| Compound | Space group | Case | Functional | Remark | Result | experiment |
|---|---|---|---|---|---|---|
| ZnInAsSe | R3m | +3% biaxial strain in the (0001) plane | DFT-HSE06 | - | optical absorption threshold at 10 per micron 2.460 eV; R at 589 nm 25.96 %; n at 589 nm 3.047; optical constant k at λ = 589 nm 0.290; n at 193 nm 1.743; optical constant k at λ = 193 nm 2.180 | - |
| In5GaN5As | Cm, #8 | under biaxial strain of +2% in the (001) plane | DFT-HSE06 | - | calculated E_g 0.0 eV | - |
| V4W3 | I4/mmm, #139 | +3.6% shear, axes [110] and [001] | DFT-r2SCAN | - | mean nearest-neighbour (NN) spacing 2.593 Å; shortest bond length from W to its first coordination sphere 2.572 Å; first-shell W bond distance (max.) 3.134 Å | - |
| MnFe7 | Fm-3m | - | PBEsol+SOC | - | magnetic moment 2.7 μB per atom | - |
| Hf3Ta2AlC2 | P3m1, #156 | - | SCAN | doubtful: it includes the strain energy of another functional's geometry | formation energy per atom -0.5 eV atom⁻¹ | - |
| zircon-type GdVO4 | - | +1.5% (100) biaxial strain, out-of-plane dimension fixed | DFT-PBEsol | - | CBM effective mass 1.06 m_e | - |
| Zr6Pb2O | P-3m1, #164 | - | DFT-PBEsol | - | average volume per atom 20 A^3/atom | - |
| C5H9NO3S | P1, #1 | - | PET-OMat-S+D3(BJ) (machine-learned potential) | - | lowest zone-centre optic mode frequency (negative when imaginary) 51.22 cm⁻¹ | - |
| AgInTe2 | P3m1, #156 | +1.6% (0001) biaxial strain, out-of-plane dimension fixed | DFT-r2SCAN | - | calculated E_g 0.0 eV | unstrained AgInTe2 (I-42d): band gap 0.93 eV |
| Sc6CSb | R-3, #148 | - | HISS | - | density of states within about 0.2 eV of the Fermi energy 0.861 states/eV per atom | - |
| Bi4Sb3Se | Pm | - | DFT-HSE06 | doubtful: it relaxed to a cell whose proportions differ from the given one's by over 8%; without LO-TO splitting | highest Γ-point phonon frequency 144 cm⁻¹ | - |
| Ta10Nb3 | P-1, #2 | under an applied pressure of 6 GPa | DFT-r2SCAN | - | unit-cell parameter a 5.428 Å; b 5.440 Å; unit-cell edge length c 8.004 Å; crystal density 15.19 g/cc; mean nearest-neighbour (NN) spacing 2.813 Å; shortest bond length from Nb to its first coordination sphere 2.793 Å | - |
| Nb5Te2 | I4/mmm, #139 | - | mBEEF | - | calculated E_g 0.0 eV | - |
| KOsOBr4 | C2/m, #12 | -2.4% strain along the [001] axis, no transverse cell relaxation | vdW-DF-cx | - | density of states within about 0.2 eV of the Fermi energy 0.877 states/eV per atom | - |
| FeNi3 | I4/mmm, #139 | - | DFT-PBEsol | not the ground state; doubtful | average volume per atom 11 A^3/atom | FeNi3 (Pm-3m): volume 11.14 Å³/atom (diffraction) |
| Ge2ZrF8 | C2/m, #12 | +0.5% strain applied along the [010] axis | r2SCAN+rVV10 | - | average volume per atom 15 A^3/atom | - |
| Rb2KAs | P63/mmc | +1% biaxial strain in the (0001) plane | DFT-r2SCAN | - | strain-induced change in total energy 0.768 meV/atom; mean in-plane normal stress in the tension-positive convention 0.315 GPa | - |
| BaAg2As2 | I4/mmm, #139 | under an applied pressure of 4 GPa | SevenNet-l3i5 (machine-learned potential) | - | average volume per atom 23 A^3/atom | BaAg2As2 (I4/mmm) at ambient pressure: volume 23.02 Å³/atom (295 K, diffraction) |
| SnPbSi4CGe5 | R3, #146 | under biaxial strain of +1.6% in the (0001) plane | PET-MAD-S 1.6 (machine-learned potential) | - | average volume per atom 22 A^3/atom | - |
| MnSn2 | I4/mcm, #140 | - | DFT-HSE06 | - | magnetic moment 1.0 μB per atom | - |
| Sr2Ca3Pt2 | C2/m, #12 | - | DFT-HSE06 | - | lowest zone-centre optic mode frequency (negative when imaginary) 52.16 cm⁻¹ | - |
| RhNi5Cu4 | P4/mmm | - | DFT-PBEsol | - | formation energy per atom 0.1 eV atom⁻¹ | - |
| ZnWN2 | P63mc, #186 | - | LAK | doubtful: it includes the strain energy of another functional's geometry | formation energy per atom -0.4 eV atom⁻¹ | - |
| LaNbO4 | I41/amd, #141 | - | DFT-r2SCAN | - | elastic tensor component C33 252.3 GPa; elastic tensor component C44 32.10 GPa; Poisson's ratio (Hill) 0.359; v_L (polycrystal) 5.756 km s⁻¹; aggregate shear-wave velocity V_S 2.701 km s⁻¹; Debye temperature Θ_D from the average sound velocity 355.8 K | - |